Computed values

RuSmGe (#129) was studied in r2SCAN meta-GGA, where its mean atomic volume equals 20.6 A^3/atom. Experimentally, RuSmGe (Pnma) has a volume of 19.11 Å³/atom (diffraction).
Within r²SCAN+rVV10, RhSb (#62) is found to have a mean formation energy of a set of vacancies of 1.22 eV.
2H AlCu3 martensite (1 2 1) was studied in r2SCAN meta-GGA, where its E_vac − EF equals 4.77 eV.
Within HSE06 hybrid DFT, Fe4Ta2O9 (P-1) is found to have a theoretical bandgap energy of 2.66 eV.
NiSi (#59) was studied in r2SCAN meta-GGA, where its incompressibility equals 185 GPa. In experiments on it, the bulk modulus is 162 GPa (powder, 300 K, diamond anvil cell XRD to 44 GPa).
Within r²SCAN+rVV10, beta-V2O5 (#11) is found to have a magnetic moment per atom of 0.00 μB per atom.
chalcopyrite MgGeAs2 was studied in derived from a search for surface states (r²SCAN+rVV10) (remark: may differ on a face or cut of like energy), where its surface band gap as a percentage of the bulk gap at the semi-local level equals 68 %.
Within r2SCAN meta-GGA, GaTi6Ge (#187) is found to have a mass density of 5.56 g/cm^3, an energy relative to competing phases of 28 meV per atom, an atomization energy per atom of 4.74 eV/atom and a N(EF) of 0.56 per eV per atom.
Within the study of doping limits (r²SCAN, against HSE06's band edges), Ga2SiSe (#122) is found to have an n-type doping limit (E_CBM − EF) of 0.487 eV and a p-type pinning level E_pin − E_VBM of 0.34 eV.
SnPdSe2 (1 1 1) (#31) was studied in r²SCAN+rVV10, where its surface energy per unit area equals 0.59 J/m².
Within r2SCAN meta-GGA, Y4Te3S2 (#12) is found to have an incompressibility of 48 GPa.
Within r2SCAN meta-GGA, the (20-1) surface of PrGd7Ga8O24 (Cm) is found to have a surface energy per unit area of 1.52 J/m².
HgCa18Sr8O27 (#166) was studied in r2SCAN meta-GGA, where its magnetic moment per atom equals 0.00 μB per atom.
Within r2SCAN meta-GGA, BaNi3Si2 (C2/m) is found to have an incompressibility of 67 GPa.
Within r2SCAN meta-GGA, Ti13O22 (#64) is found to have a mass density of 4.01 g/cm^3, an energy relative to competing phases of 28 meV per atom, an atomization energy per atom of 6.74 eV/atom and a N(EF) of 0.21 per eV per atom.
Within r²SCAN+rVV10, Pb3AuRb (#107) is found to have a mean atomic volume of 31.7 A^3/atom.
MoScO4 (#60) was studied in r2SCAN meta-GGA, where its mass density equals 4.94 g/cm^3, its energy relative to competing phases equals 51 meV per atom and its atomization energy per atom equals 6.31 eV/atom.
Within r2SCAN meta-GGA, LiScW2O8 (C2/c) is found to have a mass density of 6.69 g/cm^3, an energy relative to competing phases of -32 meV per atom and an atomization energy per atom of 6.39 eV/atom.
Co2Rb6O7 (#14) was studied in r²SCAN+U, where its mean atomic volume equals 20.3 A^3/atom.
Within r²SCAN+rVV10, Rb3Se5 (#1) is found to have a mean atomic volume of 34.7 A^3/atom.
The (110) surface of Al12Pb (I4/mmm) was studied in r2SCAN meta-GGA, where its surface energy per unit area equals 0.78 J/m².
Within optB86b-vdW, Ge2Se3 (#162) is found to have a mass density of 4.60 g/cm^3 and an energy relative to competing phases of 37 meV per atom.
Within PET-MAD, by classical dynamics at 300 K, CuAg2SbTe4 (#121) (temperature: 1200) is found to have a linear expansion coefficient α at 300 K from uMLIP molecular dynamics of 4.7 ppm/°C.
Hg3SeS2 (Cc) was studied in r2SCAN meta-GGA, where its mean atomic volume equals 27.2 A^3/atom.
Ga2GeTe2 (#156) was studied in r²SCAN+D4, where its mass density equals 5.36 g/cm^3 and its energy relative to competing phases equals 2 meV per atom.
Within r2SCAN meta-GGA, Zr4ScN4 (#12) is found to have a heat of formation of -1.81 eV/atom.
Ta3Al5La2Sr6O24 (#166) was studied in r2SCAN meta-GGA, where its mass density equals 6.69 g/cm^3, its energy relative to competing phases equals 9 meV per atom and its atomization energy per atom equals 6.64 eV/atom.
Within r²SCAN+U, FeSeO3F (#14) is found to have a mean atomic volume of 12.9 A^3/atom. In the lab, it shows a volume of 12.81 Å³/atom (293 K, diffraction).
In2Ag3 (01-11) (#164) was studied in r2SCAN meta-GGA, where its surface energy per unit area equals 0.78 J/m².
Within a search for surface states (r²SCAN), Cu2BeSiTe4 (I-4) (remark: may differ on a face or cut of like energy; a learned potential puts a cut that couldn't be used 0.05 J/m² lower) is found to have a theoretical total extent of surface states into the band gap of 0.81 eV.
Within r2SCAN meta-GGA, Be2MgN2 (#164) is found to have a shear modulus of 182 GPa and an elastic modulus of 418 GPa.
Ti2HfGe (#63) was studied in DFT (PBEsol), where its magnetic moment per atom equals 0.00 μB per atom.